crystal, space group, functional, result, lab value
Sc2Si3, Fdd2, r²SCAN with the coupling to phonons, "Sommerfeld coefficient γ in r2SCAN, with any correction for spin-orbit coupling 5.14 mJ/(mol K²)", -
lanthanum orthoantimonate, P21/c, r²SCAN, lattice thermal conductivity in its best direction at 300 K by the Boltzmann equation in r2SCAN 5.24 W/(m K), -
HfVB4, P6/mmm, r²SCAN, energy of formation -0.89 eV per atom, -
CsCu3TiSe4, P21/m, Boltzmann equation in r²SCAN+rVV10, "share of the lattice thermal conductivity that is tunnelling between modes in r2SCAN with dispersion forces at 300 K 18.8 %; ratio of the best direction's lattice thermal conductivity to the worst's at 300 K by the Boltzmann equation in r2SCAN 2.80; lattice thermal conductivity in its worst direction at 300 K by the Boltzmann equation in r2SCAN 0.37 W/(m K); mean width of the phonons, as a share of their frequency, in r2SCAN with dispersion forces at 300 K 7.1 %; mean lattice thermal conductivity at 300 K by the Boltzmann equation in r2SCAN 0.68 W/(m K)", -
Rh6In2Si, Fm-3m, r²SCAN, net moment 0.00 μB per atom, -
perovskite lanthanum scandium oxide, -, HSE06, computed least direct gap 5.85 eV, band gap = 6.0 eV (onset of optical conductivity)
CoOsS4, P21/c, r²SCAN, net moment 0.17 μB per atom, -
K2PtS2, Immm, HSE06, computed band gap 2.41 eV, -